Within MACE-MPA-0 (machine-learned potential), orthorhombic Ga2Co3Ni3 in Pmmm is found to have a mean atomic volume of 11.6 Å^3/atom.

orthorhombic SnRh in Pnma (+1.2% isotropic strain within the (100) plane) was studied in SevenNet-l3i5 (machine-learned potential) (remark: doubtful: it relaxed to a cell whose proportions differ from the given one's by over 8%), where its mean atomic volume equals 19.2 Å^3/atom. When unstrained SnRh (P213) is measured, the volume is 16.90 Å³/atom (diffraction).

Within r2SCAN+D3(BJ), triclinic C5H4N2O3Se2 in P-1 is found to have a mean atomic volume of 11.6 Å^3/atom.

Within PET-OMat-S (machine-learned potential), orthorhombic Al5Ni2PtCo2 in Amm2 is found to have a mean atomic volume of 12.5 Å^3/atom.

Within r2SCAN+rVV10, Sn3Sc6Te11Se in Cm is found to have a mean atomic volume of 30.5 Å^3/atom.

Within r2SCAN meta-GGA, monoclinic Ga3Pt2Mg2 in C2/m is found to have a mean atomic volume of 17.0 Å^3/atom.

trigonal WSe2 in P-3m1 (at 8 GPa) was studied in DFT-LDA, where its mean atomic volume equals 17.5 Å^3/atom. When WSe2 (P63/mmc) at ambient pressure is measured, the volume is 20.26 Å³/atom (diffraction).

Within CHGNet 0.3.0 (machine-learned potential), rhombohedral TaNi2MgO6 in R3 is found to have a mean atomic volume of 10.7 Å^3/atom.

Within DFT (PBEsol), TaCo4Al5 in P4/mmm is found to have a mean atomic volume of 12.2 Å^3/atom.

rhombohedral LuLiTe2 in R-3m was studied in HSE06 hybrid DFT, where its mean atomic volume equals 27.7 Å^3/atom.

Within r2SCAN meta-GGA, monoclinic Cd2Pb4TeSSe4 in C2 (-0.8% isotropic strain within the (100) plane) is found to have a mean atomic volume of 27.6 Å^3/atom.

orthorhombic PdCs2S2 in Cmc21 (-3.6% isotropic strain within the (100) plane) was studied in HSE06 hybrid DFT, where its mean atomic volume equals 28.5 Å^3/atom.

tetragonal Cu2SrO2 in I41/amd (+0.75% uniaxial deformation along [110]) was studied in rigid-ion Morse (force field) (remark: doubtful: it relaxed to a cell whose proportions differ from the given one's by over 8%), where its mean atomic volume equals 13.7 Å^3/atom.

cubic KB6 in Pm-3m was studied in HSE06 hybrid DFT, where its mean atomic volume equals 10.6 Å^3/atom.

tetragonal CaCu2GeSe4 in I-42m was studied in DFT (PBEsol), where its mean atomic volume equals 23.5 Å^3/atom.

Within r2SCAN+rVV10+SOC, Mo6SnSi in P4/mmm is found to have a mean atomic volume of 15.6 Å^3/atom.

Within HSE06 hybrid DFT, tetragonal AuSr2LiO4 in P4/mmm (+2% isotropic strain within the (001) plane) is found to have a mean atomic volume of 14.4 Å^3/atom.

Within DFT (PBEsol), rhombohedral PrRbS2 in R-3m (+0.75% isotropic strain within the (0001) plane) (remark: doubtful: the cell may not be fully relaxed) is found to have a mean atomic volume of 28.5 Å^3/atom. In the lab, unstrained PrRbS2 (R-3m) shows a volume of 29.44 Å³/atom (293 K, diffraction).

Within revTPSS, tetragonal AlFe2Se2 in I4/mmm is found to have a mean atomic volume of 17.2 Å^3/atom.

orthorhombic Y8C2BiPb3 in Amm2 was studied in r2SCAN meta-GGA, where its mean atomic volume equals 26.6 Å^3/atom.

Within TM, tetragonal PbCdTl2S4 in I-42m is found to have a mean atomic volume of 25.1 Å^3/atom.

tetragonal La2MnC2 in I4/mmm was studied in DFT (PBEsol), where its mean atomic volume equals 18.5 Å^3/atom.

Within r2SCAN meta-GGA, Sc4SiGe3 in Cm (Imm2 order) is found to have a mean atomic volume of 18.8 Å^3/atom.

orthorhombic Pb2In4AgLiSr2 in Amm2 was studied in r2SCAN+SOC, where its mean atomic volume equals 27.5 Å^3/atom.

CuAu-I-type MnPt (+0.75% uniaxial deformation along [100]) was studied in DFT (PBEsol), where its mean atomic volume equals 14.0 Å^3/atom. As measured, unstrained MnPt (P4/mmm) has a volume of 14.66 Å³/atom (diffraction).

WMo2Al8 in C2/m was studied in DFT (PBEsol), where its mean atomic volume equals 14.8 Å^3/atom.

hexagonal Ga6Al2Sc in P6/mmm was studied in SevenNet-0 (machine-learned potential), where its mean atomic volume equals 17.8 Å^3/atom.

Within DFT (PBEsol), tetragonal Rh2Ni6La4SiGe7 in I-42m is found to have a mean atomic volume of 16.8 Å^3/atom.

Within PET-OMat-S (machine-learned potential), orthorhombic Ni2Sr3O5 in Cmmm is found to have a mean atomic volume of 14.2 Å^3/atom.

tetragonal GaIn4Au3Ba2 in P-4m2 (-1.5% isotropic strain within the (100) plane) was studied in DFT (PBEsol), where its mean atomic volume equals 25.1 Å^3/atom.

Au2Zn3Ga3 in R32 was studied in PET-OMAD-S (machine-learned potential), where its mean atomic volume equals 15.7 Å^3/atom.

tetragonal Bi2La2O4I3Br in I4mm was studied in MACE-MPA-0+D3(BJ) (machine-learned potential), where its mean atomic volume equals 23.9 Å^3/atom.